Q: What does GGA-PBE give for monoclinic AlIn2GaN4 (Cm)?
A: The calculated E_g^dir is 0.731 eV.

Q: What does SevenNet-0 (machine-learned potential) give for trigonal Cr3PtSeTe3 (P3m1) (remark: without LO-TO splitting)?
A: The highest optical phonon frequency at Γ is 189 1/cm.

Task: estimate the GGA-PBEsol result for trigonal VS2 (vanadium(IV) sulfide) (P-3m1) (lattice fixed to that of SnS2).
Answer: electronic DOS in a window of about ±0.2 eV centered on the Fermi energy 1.144 states/eV per atom, average electron speed at the Fermi level 1.392 10⁵ m/s, spin polarization near E_F 89.09 % and highest spin magnetic moment among all atomic sites 1.203 μB

In the lab, unstrained CdCl2 (R-3m) shows a band gap of 6.4 eV (single crystal, near-normal-incidence reflectance).
Q: What does HSE06@PBE give for rhombohedral CdCl2 (cadmium dichloride) (R-3m) ((0001) plane strained biaxially by +1%)?
A: The calculated bandgap energy is 4.64 eV.

Q: What does GGA-PBEsol give for Cu3Au3Sn2 (R-3m)?
A: The average volume per atom is 16.5 Å^3/atom.

Task: estimate the GGA-PBE result for HfTaTiVSi8 (Cm).
Answer: electronic DOS in a window of about ±0.4 eV centered on the Fermi energy 0.451 states/eV per atom

Q: What does r2SCAN+D3(BJ) give for fcc gold (uniaxial strain ε = +1.6% along [001])?
A: The electronic DOS in a window of about ±0.2 eV centered on the Fermi energy is 0.269 states/eV per atom, the average electron speed at the Fermi level is 14.35 10⁵ m/s, the energy difference ΔE with respect to the unstrained lattice is 0.524 meV per atom and the uniaxial stress (tension positive) is 0.654 GPa.

Task: estimate the GGA-PBE result for monoclinic Fe3Co2Ni (P2/m).
Answer: calculated bandgap energy 0.00 eV

Task: estimate the GGA-PBEsol result for monoclinic YScTa2O8 (P2) (uniaxial strain ε = -1.6% along [010]) (remark: doubtful).
Answer: reciprocal of the direction-averaged inverse hole effective mass 2.093 m_e

Q: What does PBE+D3+SOC give for orthorhombic GeSiO4 (Cmmm) ([001]–[010] shear strain: +4.5%)?
A: The calculated bandgap energy is 2.46 eV.

Q: What does HSE06@PBE give for double perovskite Cs2AgAsCl6 (Fm-3m) (uniaxial strain ε = +1.2% along [001])?
A: The calculated bandgap energy is 2.27 eV.

Task: estimate the RPBE result for tetragonal AuReO4 (I4_1/a) (remark: doubtful).
Answer: CBM effective mass 0.79 m_e

Task: estimate the r²SCAN result for orthorhombic GeSi3 (Pmc2_1) ([001]–[100] shear strain: +6.75%).
Answer: mean nearest-neighbor separation 2.350 Å, min. Ge–1NN distance 2.375 Å and longest Ge–neighbour distance in the first coordination sphere 2.413 Å

Q: What does GW (G0W0 from LDA) give for tetragonal ScTaO4 (scandium orthotantalate) (P-4m2)?
A: The calculated E_g^dir is 4.382 eV.

Task: estimate the GGA-PBEsol result for trigonal Sn3SiGe5C9 (P31m) ((0001) plane strained biaxially by +2%).
Answer: CBM effective mass 0.33 m_e

Task: estimate the r²SCAN result for monoclinic GaAl3N4 (Pm).
Answer: average volume per atom 10.6 Å^3/atom